First-principles data

1. MgPb2I6 (#12): HSE06+D3(BJ) bulk modulus 18 GPa
2. CdAlAsSe (#160): GW (G0W0@HSE06) calculated smallest direct gap 2.354 eV
3. MgZnO2 (R3m), at 5 GPa: HSE06+BSE refractive index at 589 nm with excitons 1.988
4. LiGaSTe (#9): SevenNet-l3i5 (machine-learned potential) volume 25.5 Å³/atom
5. Na2PbGeTeSe3 (#8): HSE calculated band gap 2.00 eV
6. Ta5Bi (Cmmm): HSE calculated band gap 0.00 eV
7. Zr3TiO8 (P-43m), +1.6% biaxial strain in the (001) plane: r²SCAN (remark: without LO-TO splitting) top optical phonon 732 cm-1
8. Co2NiAl3 (P4/mmm): RPA@PBEsol (remark: doubtful: it includes the strain energy of another functional's geometry) energy of formation -0.51 eV/atom
9. rock-salt CuO: vdW-DF3-opt1 density of states within about 0.4 eV of the Fermi level 0.716 states/eV per atom
10. TiV (Pm-3m): r²SCAN (remark: not the ground state; doubtful; without LO-TO splitting) top optical phonon 238 cm-1
11. ZnSe (#136): SevenNet-0 (machine-learned potential) energy of formation -0.68 eV/atom; vs measured: ZnSe (F-43m): formation enthalpy = -163 kJ/mol (298 K)
12. SbO2 (#12): rVV10 volume 14.8 Å³/atom; vs measured: SbO2 (Pna21): volume = 12.90 Å³/atom (diffraction)
13. Y2Ga (#140): r2SCAN+rVV10+SOC calculated band gap 0.00 eV
14. Cs4K2Rb2SeS3 (#42): r²SCAN (remark: doubtful) hole mass (harmonic mean over directions) 2.408 m_e
15. MgZn3O4 (P-43m), at 2 GPa: rigid-ion Morse (force field) volume 11.6 Å³/atom
16. TaRhCo (#194), (0001) biaxial strain, ε = -1.5%: WC density of states within about 0.2 eV of the Fermi level 0.891 states/eV per atom
17. V4CrMo5 (Amm2): DFT-LDA (remark: doubtful: it includes the strain energy of another functional's geometry) energy of formation -0.08 eV/atom
18. Na2AcYTe3S (#6): rVV10 hole mass (harmonic mean over directions) 0.441 m_e
19. Ga4GeAs2Se (#121): GGA-PBEsol energy of formation -0.29 eV/atom
20. LaIr (#166), constrained to the LaCo lattice: HSE calculated band gap 0.00 eV
21. Y2SnC (#166): DFT-LDA volume 21.1 Å³/atom
22. Sr2FeWO6 (#225): r²SCAN net moment 0.40 μB/atom
23. BaBi2S3O3 (#8): HSE volume 21.9 Å³/atom
24. Ga2Sb (#194): r²SCAN calculated band gap 0.00 eV
25. GaAl2As2Sb (Imm2), +3.6% biaxial strain in the (010) plane: r²SCAN lattice constant a 4.277 Å, lattice constant b 12.17 Å, lattice constant c 6.037 Å, density 4.177 g/cm³, mean distance to the nearest neighbour 2.519 Å, shortest distance from Al to its first shell of neighbours 2.487 Å
26. SrRu2SiP (I4mm): PBEsol+DMFT largest lasting moment of a d shell in the paramagnet 0.000 μB, largest instantaneous moment of a d shell 1.407 μB, mass enhancement of the quasiparticles 1.092
27. BaPbS2 (#6), constrained to the BaSnS2 lattice: r²SCAN lowest optical phonon at the zone centre (negative if imaginary) 52.34 cm⁻¹
28. WTaGeSi3 (#8): r²SCAN phonon-limited resistivity at 300 K 14.3 μΩ cm
29. In2Ga2BAs5 (#119): MACE-MPA-0 (machine-learned potential) volume 23.9 Å³/atom
30. SrZn2Al2 (#139): SevenNet-0 (machine-learned potential) elastic constant C44 24.36 GPa, Poisson's ratio (Hill average) 0.345, longitudinal speed of sound in a polycrystal 4.339 km/s, transverse speed of sound in a polycrystal 2.111 km/s, elastic Debye temperature 256.6 K
31. RbAcTe2 (#194): EV93 calculated smallest direct gap 2.620 eV
32. BiSb3Te6 (Pm): HSE06+D3(BJ) calculated band gap 0.55 eV; vs measured: BiSb3Te6 (alloy, R-3m): band gap = 0.17 eV (FTIR absorption edge)